In2GaAl2P5 (Cm)
functional: PET-OMAD-S (machine-learned potential)
atomic volume: 22.2 Å³ per atom

PbGa9 (C2)
functional: PET-OMAD-S (machine-learned potential)
atomic volume: 19.4 Å³ per atom

collapsed tetragonal CaFe2As2 (I4/mmm), -0.8% biaxial strain in the (110) plane
functional: PET-OMat-S (machine-learned potential)
atomic volume: 16.4 Å³ per atom

ThCN (C2/m), under biaxial strain of +2% in the (100) plane
functional: DFT-PBEsol
atomic volume: 16.9 Å³ per atom

wurtzite indium monophosphide, +2.4% strain applied along the [0001] axis
functional: PET-OMat-S (machine-learned potential)
atomic volume: 26.8 Å³ per atom
measured: unstrained InP (F-43m): volume = 25.27 Å³/atom (diffraction)

wurtzite boron nitride
functional: r2SCAN+D4
atomic volume: 5.9 Å³ per atom
measured: BN (F-43m): volume = 5.91 Å³/atom (diffraction)

rutile GeO2 (P42/mnm), at 5 GPa
functional: PBE+D3
atomic volume: 9.7 Å³ per atom
measured: GeO2 (P42/mnm) at ambient pressure: volume = 9.23 Å³/atom (diffraction)

HfSnSe2Te2 (Pm), under biaxial strain of +1.2% in the (100) plane
functional: rev-vdW-DF2
atomic volume: 29.4 Å³ per atom

BaSrOTe (P4/mmm)
functional: MACE-MPA-0+D3(BJ) (machine-learned potential)
atomic volume: 30.9 Å³ per atom

fluorite cadmium difluoride (Fm-3m)
functional: PBEsol+D3(BJ)
atomic volume: 12.8 Å³ per atom
measured: volume = 13.03 Å³/atom (diffraction)

tantalum molybdenum sulfide (TaMoS4) (P-6m2)
functional: rev-vdW-DF2
atomic volume: 18.6 Å³ per atom

Ti2SeTe3 (P-3m1)
functional: PBE+D3(BJ)
atomic volume: 24.8 Å³ per atom